In the lab, unstrained Si (Ia-3) shows a volume of 18.26 Å³/atom (diffraction).
Task: estimate the r²SCAN result for Si-III (ε_[001] = -1.5%, uniaxial).
Answer: volume 18.1 Å³/atom